PBEsol+DMFT gives Al substituting for Si in Ti2Mn2Ir2GaSi (P-4m2) (1 in 4) a largest persistent d-electron local moment in the paramagnet of 0.746 Bohr magnetons and a highest instantaneous on-site magnetic moment of the d electrons of 1.971 Bohr magnetons.
DFT-r2SCAN predicts that Lu₃Sc₃In₂O (#42) has an average Lu nearest-neighbor distance of 2.347 Å.
DFT-HSE06 predicts that Ca₂ZrPbO₆ (#146) has a cell length a of 5.689 Å and a length of lattice vector c of 14.53 Å.
DFT (LDA) predicts that the Ta₂Mo(112̄0) surface (#164) (9.1 Å thick) has a work function φ of 4.5 eV.
r²SCAN+rVV10 gives the Gd2S3-type Y₂O₃(001) surface (#62) (12.8 Å thick) an electron affinity of 1.4 eV. As measured, Y2O3 (Ia-3) has an electron affinity of 1.84 eV.
DFT (LDA) predicts that the In₃NP₂(100) surface (#44) (7.9 Å thick) (remark: doubtful: it includes the strain energy of another functional's geometry) has a surface energy σ of 0.8 J m-2.
DFT-r2SCAN predicts that a neutral Ni-on-Hf antisite defect (NiHf) in HfNi₄Al₃ (#166) (cell size N_atoms = 32) has an average DOS within approximately ±0.4 eV of the Fermi level of 0.519 states/eV per atom.
WC gives the MnAu₂Zn(110) surface (#225) (6.6 Å thick) a calculated bandgap of 0.0 eV.
mTASK predicts that the Ge₅Te₆(110) surface (#12) (5.8 Å thick) (remark: doubtful: the cells may differ in a second way, such as a distortion that only some of them made, so their differences needn't come from the stated change) has an average DOS within approximately ±0.2 eV of the Fermi level of 0.378 states/eV per atom.
HSE12 predicts that a slab model of the (110) surface of FeP₄ (approx. thickness 9 Å, Sb instead of the outermost P) has a VBM depth below vacuum of 5.1 eV.
optPBE-vdW gives a substitutional Se impurity at the As site (SeAs) in K₄BeAs₂ (#166) (1 out of 8) (remark: doubtful: it includes the strain energy of another functional's geometry) a substitution energy of -0.6 eV.
PET-OMat-S (machine-learned potential) gives In₂AuCoSb₂ (#166) a formation enthalpy of -0.1 eV/atom.
DFT (LDA) gives Ta₄MoS₃Se₇ (#8) an average DOS within approximately ±0.4 eV of the Fermi level of 0.560 states/eV per atom.
TASK predicts that a neutral missing As atom (VAs) (site 3 of 3) in InAl₄P₂As₃ (#8) (cell size N_atoms = 30) (remark: doubtful) has a total magnetic moment per cell of 1 Bohr magnetons.
DFT-r2SCAN gives a substitutional Au impurity at the Al site (AuAl) in D0a Cu₃Al (1 out of 8) a cell length a of 4.208 Å, a b lattice parameter of 5.163 Å, a length of lattice vector c of 4.488 Å, a ⟨d⟩ from the doped site to its 12 NNs of 2.630 Å and a volumetric strain based on volume per atom of 1.159 %.
M06-SX gives Ba₂Mg₂As₂O (#139) a calculated bandgap of 0.9 eV.
PBEsol+SOC predicts that the TiMnPtAl(110) surface (#216) (4.2 Å thick) (remark: doubtful) has a largest atomic spin magnetic moment of 3.014 Bohr magnetons and a largest magnitude of the atomic orbital moment μ_L of 0.032 Bohr magnetons.
DFT-HSE06 predicts that Mn₂AlSi (#123) has an average DOS within approximately ±0.4 eV of the Fermi level of 0.403 states/eV per atom, a spin polarization P close to the Fermi level of -41.69 % and a largest atomic spin magnetic moment of 3.042 Bohr magnetons.
AM05 predicts that Zr₃Ta₂C₅ (#12) (remark: doubtful: it includes the strain energy of another functional's geometry) has a formation enthalpy of -0.9 eV/atom.
rev-vdW-DF2 gives WMoSTe₃ (#11) a median of the energy distribution of optical transitions of 3.165 eV and a harmonic mean of the directional hole effective masses of 1.912 m_e.
DFT-HSE06 gives the GaAl₂P₃(010) surface (#36) (10.0 Å thick) a VBM depth below vacuum of 6.0 eV.
DFT (LDA) gives the Bi₂AsS₂(010) surface (#12) (4.0 Å thick) (remark: doubtful: it includes the strain energy of another functional's geometry) a surface energy σ of 0.6 J m-2.
r²SCAN+D4 gives tetragonal CeC₂ (#139) a mean magnitude of the group velocity on the Fermi surface of 1.925 10⁵ m/s.
DFT-HSE06 gives S substituting for O in Sr3SiO (Pnma) (1 in 8) a calculated widest band gap in the vicinity of the Fermi level of 1.024 eV and a calculated energy separation between the highest filled and lowest empty states of 1.024 eV. In the lab, Sr3SiO (Pnma) shows an optical gap of 0.84 eV (from a Tauc plot for a direct gap, at room temperature, by diffuse reflectance, on a pressed powder).